Task: estimate the PET-OMat-S (machine-learned potential) result for WRh2 (Immm) (remark: without LO-TO splitting).
Answer: highest phonon wavenumber at q = 0 (without LO–TO splitting) 210 cm⁻¹

Q: What does HSE06 give for VMnAl2 (F-43m) (-1% uniaxial strain along [110]) (remark: without LO-TO splitting)?
A: The highest phonon wavenumber at q = 0 (without LO–TO splitting) is 436 cm⁻¹.

Q: What does r2SCAN give for TiAu5 (Cmmm) (remark: without LO-TO splitting)?
A: The highest phonon wavenumber at q = 0 (without LO–TO splitting) is 203 cm⁻¹.

Q: What does GAM give for CsKS (P4_2/mmc) (constrained to the CsRbS lattice) (remark: without LO-TO splitting)?
A: The highest phonon wavenumber at q = 0 (without LO–TO splitting) is 157 cm⁻¹.

In the lab, unstrained MoS2 (P63/mmc) shows a highest zone-centre phonon of 470 cm⁻¹ (300 K, infrared reflectivity).
Q: What does r2SCAN+D3(BJ) give for 3R-molybdenum disulfide (R3m) (-1% [1-100] uniaxial strain) (remark: without LO-TO splitting)?
A: The highest phonon wavenumber at q = 0 (without LO–TO splitting) is 473 cm⁻¹.

Q: What does r2SCAN give for HfIn2Ga (I-4m2) (constrained to the HfIn2Al lattice) (remark: without LO-TO splitting)?
A: The highest phonon wavenumber at q = 0 (without LO–TO splitting) is 175 cm⁻¹.

Task: estimate the PBEsol result for strontium orthosilicate (P2_1/m) (pressure: 4 GPa) (remark: without LO-TO splitting).
Answer: highest phonon wavenumber at q = 0 (without LO–TO splitting) 928 cm⁻¹

Q: What does PBEsol give for Li4SrSb2 (R-3m) (remark: without LO-TO splitting)?
A: The highest phonon wavenumber at q = 0 (without LO–TO splitting) is 391 cm⁻¹.

Task: estimate the MACE-MPA-0 (machine-learned potential) result for Pb2GeSiS8 (C2/m) (remark: without LO-TO splitting).
Answer: highest phonon wavenumber at q = 0 (without LO–TO splitting) 354 cm⁻¹

Q: What does PBEsol give for MgZrRhIn (F-43m) (remark: without LO-TO splitting)?
A: The highest phonon wavenumber at q = 0 (without LO–TO splitting) is 256 cm⁻¹.

Q: What does SevenNet-0 (machine-learned potential) give for Al4AsS3 (I4/mmm) (remark: without LO-TO splitting)?
A: The highest phonon wavenumber at q = 0 (without LO–TO splitting) is 244 cm⁻¹.

Q: What does r2SCAN give for L12 Pt3Sn ((001) plane strained biaxially by +2%, remaining dimensions unchanged) (remark: without LO-TO splitting)?
A: The highest phonon wavenumber at q = 0 (without LO–TO splitting) is 154 cm⁻¹.

Task: estimate the PBEsol result for BiInO3 (Pna21) (+2.4% biaxial strain in the (001) plane) (remark: without LO-TO splitting).
Answer: highest phonon wavenumber at q = 0 (without LO–TO splitting) 551 cm⁻¹

Task: estimate the HSE06 result for LaYCuGe (Amm2) (remark: without LO-TO splitting).
Answer: highest phonon wavenumber at q = 0 (without LO–TO splitting) 180 cm⁻¹

Task: estimate the r2SCAN result for CeMg2Si2-type BaPd2As2 (remark: without LO-TO splitting).
Answer: highest phonon wavenumber at q = 0 (without LO–TO splitting) 217 cm⁻¹

Task: estimate the HSE06 result for Mg2Zn2S3Te (R3m) ((0001) plane strained biaxially by +1.5%, remaining dimensions unchanged) (remark: without LO-TO splitting).
Answer: highest phonon wavenumber at q = 0 (without LO–TO splitting) 383 cm⁻¹

Task: estimate the PBEsol result for barium aluminate (P6_322) (under +1.8% shear between [1-100] and [0001]) (remark: without LO-TO splitting).
Answer: highest phonon wavenumber at q = 0 (without LO–TO splitting) 946 cm⁻¹

Task: estimate the PBEsol result for Ba2LiAuAs2 (P-6m2) (+1% (10-10) biaxial strain) (remark: without LO-TO splitting).
Answer: highest phonon wavenumber at q = 0 (without LO–TO splitting) 352 cm⁻¹

Task: estimate the PET-OMat-S (machine-learned potential) result for LiLaS2 (I4_1/amd) (remark: without LO-TO splitting).
Answer: highest phonon wavenumber at q = 0 (without LO–TO splitting) 237 cm⁻¹

Experiment gives Sc2O3 (Ia-3) a highest zone-centre phonon of 669 cm⁻¹ (powder, Raman).
Q: What does PBEsol give for Sc2O3 (C2/m) (remark: without LO-TO splitting)?
A: The highest phonon wavenumber at q = 0 (without LO–TO splitting) is 665 cm⁻¹.

Task: estimate the MACE-MPA-0 (machine-learned potential) result for NaCdPS4 (I-4) (remark: without LO-TO splitting).
Answer: highest phonon wavenumber at q = 0 (without LO–TO splitting) 490 cm⁻¹

Task: estimate the PET-MAD-S 1.6 (machine-learned potential) result for Ga6AlN7 (R3m) (remark: without LO-TO splitting).
Answer: highest phonon wavenumber at q = 0 (without LO–TO splitting) 779 cm⁻¹

Q: What does PBEsol give for AuCd-type MoIr (uniaxially strained by -3% along [001], zero transverse strain) (remark: without LO-TO splitting)?
A: The highest phonon wavenumber at q = 0 (without LO–TO splitting) is 255 cm⁻¹.

Task: estimate the PBEsol result for Pb2Zn2Se3Te (R3m) (remark: without LO-TO splitting).
Answer: highest phonon wavenumber at q = 0 (without LO–TO splitting) 203 cm⁻¹

Task: estimate the HSE06 result for Sc2SiTe (R3m) (remark: without LO-TO splitting).
Answer: highest phonon wavenumber at q = 0 (without LO–TO splitting) 317 cm⁻¹

Task: estimate the r2SCAN result for Zr2Pd2LiAg (Amm2) (remark: without LO-TO splitting).
Answer: highest phonon wavenumber at q = 0 (without LO–TO splitting) 451 cm⁻¹

Task: estimate the GAM result for CdGaPSe (R3m) (remark: without LO-TO splitting).
Answer: highest phonon wavenumber at q = 0 (without LO–TO splitting) 296 cm⁻¹

Task: estimate the SevenNet-0 (machine-learned potential) result for HfPd6Zn (P4/mmm) (+0.75% (001) biaxial strain) (remark: without LO-TO splitting).
Answer: highest phonon wavenumber at q = 0 (without LO–TO splitting) 171 cm⁻¹

Q: What does MACE-MPA-0 (machine-learned potential) give for MgLaCuGa2 (I-4m2) (remark: without LO-TO splitting)?
A: The highest phonon wavenumber at q = 0 (without LO–TO splitting) is 246 cm⁻¹.

Q: What does PBEsol give for NaLiSrBr4 (Cm) (pressure: 3 GPa) (remark: without LO-TO splitting)?
A: The highest phonon wavenumber at q = 0 (without LO–TO splitting) is 271 cm⁻¹.

Task: estimate the LDA result for CaMg2H6 (P4/mmm) (remark: without LO-TO splitting).
Answer: highest phonon wavenumber at q = 0 (without LO–TO splitting) 1777 cm⁻¹

Task: estimate the PBEsol result for NiRu3Cu8 (P-3m1) (remark: without LO-TO splitting).
Answer: highest phonon wavenumber at q = 0 (without LO–TO splitting) 266 cm⁻¹